{"formula": "tetragonal LiMnO2", "xc": "r²SCAN+U", "cell volume per atom [Å^3/atom]": 9.2, "measured": "volume = 9.22 Å³/atom (diffraction)"}
{"formula": "CdS", "sg": "R3m", "xc": "r²SCAN+rVV10", "cell volume per atom [Å^3/atom]": 25.0, "measured": "CdS (F-43m): volume = 24.81 Å³/atom (diffraction)"}
{"formula": "hexagonal NiSn", "sg": "P6/mmm", "xc": "r²SCAN", "cell volume per atom [Å^3/atom]": 17.0, "measured": "NiSn (P63/mmc): volume = 18.18 Å³/atom (diffraction)"}
{"formula": "tetragonal PdPtCuSn", "sg": "I-4m2", "xc": "r²SCAN", "cell volume per atom [Å^3/atom]": 15.4}
{"formula": "orthorhombic Ba2Ti2O5", "sg": "Imma", "xc": "r²SCAN+U", "cell volume per atom [Å^3/atom]": 15.0}
{"formula": "hexagonal Pd2Sn", "sg": "P63/mmc", "xc": "r²SCAN", "cell volume per atom [Å^3/atom]": 16.8}
{"formula": "monoclinic BiSc6S3", "sg": "P21/m", "xc": "r²SCAN", "cell volume per atom [Å^3/atom]": 20.8}
{"formula": "orthorhombic Sr2ZnTiS5", "sg": "Cmc21", "xc": "r²SCAN", "cell volume per atom [Å^3/atom]": 22.0}